Computed values

Compound; Symmetry; System; measured; Functional; Remark; Theoretical bandgap [eV]
ferroelectric LN; R3c, rhombohedral; -; optical gap 3.8 eV (single crystal, approximate, absorption edge at 330 nm); r2SCANh; -; 4.89
CaTa2O6 (calcium metatantalate); Pnma, orthorhombic; -; CaTa2O6 (phase not stated): band gap 4.0 eV; HSE06, corrected for spin-orbit coupling; -; 5.09
Ba2GaSe4; P21/c, monoclinic; cell and ions relaxed in r2SCAN+rVV10; band gap 1.63 eV (UV/vis/NIR diffuse reflectance); HSE06 with spin-orbit coupling; -; 1.89
Na2ZnGe2S6; Cc, monoclinic; -; band gap 3.25 eV; PBE0; -; 4.21
Tl4PbTe3; I4/mcm, tetragonal; -; band gap 0.19 eV (tetragonal, single crystal, ellipsometry / UV-vis diffuse reflectance); HSE06; -; 0.43
filled skutterudite CeRu4P12; -; -; optical gap 0.2 eV (filled skutterudite, optical); r2SCAN0; -; 0.81
chalcopyrite zinc germanium arsenide; -; at the r2SCAN geometry; band gap 1.15 eV; r2SCAN with spin-orbit coupling; -; 0.53
BaHgSe2; Pmc21; -; band gap 1.56 eV (optical diffuse reflectance spectroscopy); HSE06, corrected for spin-orbit coupling; -; 1.52
Ag2CrO4 (silver(I) chromate); Pnma, orthorhombic; -; optical gap 1.8 eV (at room temperature, by optical absorption, on a single crystal); r2SCAN0; -; 3.84
Ag2In2GeSe6; Cc, monoclinic; -; optical gap 1.59 eV (single crystal, 200 K); HSE06; -; 1.49
1T-vanadium diselenide; P-3m1, trigonal; -; -; PBE+D3; -; 0.00
BaMnO3 (barium manganite); P63mc, hexagonal; -; -; PBE0; -; 4.74
rocksalt magnesia; -; -; band gap 7.8 eV (direct); HSE06+D3; -; 6.96
PbVO3Cl; Pnma; on the r2SCAN+rVV10 structure; band gap 2.25 eV (powder, diffuse reflectance); HISS; -; 3.63
rutile-type ferrous fluoride; -; -; -; r2SCAN-L; -; 1.06
zinc-blende ZnSe; F-43m; on the r2SCAN structure; band gap 2.6 eV (cubic); G₀W₀@r2SCAN; -; 2.76
K3B6O10Br; R3m, rhombohedral; at the r2SCAN geometry; -; HSE06; -; 6.65
Na2In2GeS6; Cc; on the r2SCAN+rVV10 structure; band gap 3.17 eV (powder, 298 K, UV-vis diffuse reflectance); r2SCAN with spin-orbit coupling; -; 2.74
Ru2VGe; Fm-3m, cubic; -; -; HSE06; -; 0.00
defect chalcopyrite zinc thiogallate; -; -; -; OFR2; -; 2.55
BaMn2Sb2; I4/mmm; -; band gap 0.41 eV (tetragonal ThCr2Si2-type, four-probe electrical resistivity); revPBE+D3; D3 may have made this false; 0.11
Tl3VS4 (thallium vanadium sulfide); I-43m, cubic; cell and ions relaxed in r2SCAN+rVV10; band gap 1.76 eV (cubic, photoconductivity); PBEsol with its own U and V; -; 2.23
Ag2MoO4 (silver(I) molybdate); Fd-3m, cubic; at the r2SCAN geometry; optical gap 3.38 eV (the highest of five samples, the lowest being 3.30 eV, at an unstated temperature, by diffuse reflectance, on a powder); r2SCANh; -; 3.30
Sr-åkermanite (strontium magnesium disilicate); P-421m, tetragonal; -; optical gap 7.0 eV (roughly, between 10 K and room temperature, from the excitation spectra of Eu²⁺); revPBE+D3; -; 4.81